Calculated properties

According to DFT (PBE), Rb4SnO4 (P-1) (ε_[100] = +3%, uniaxial) has a volume of 23.9 A^3/atom. In the lab, unstrained Rb4SnO4 (P-1) shows a volume of 22.45 Å³/atom (293 K, diffraction).
According to PET-MAD-S 1.6 (machine-learned potential), TiSn3S8 (R-3m) has a lowest q = 0 optical phonon frequency ν_opt (minus sign if imaginary) of 58.64 cm^-1.
At the PET-MAD-S 1.6 (machine-learned potential) level, T1-phase sodium niobate (Cmcm) (-4.5% equibiaxial strain in (001), other strain components zero) shows a strain energy per atom of 53.23 meV atom⁻¹ and an average in-plane stress (tensile positive) of -18.25 GPa.
At the hybrid DFT (HSE06) level, 3C-silicon carbide (F-43m) shows a calculated bandgap of 2.23 eV. Experimentally, SiC (F-43m) has a band gap of 2.39 eV (3C, 298 K).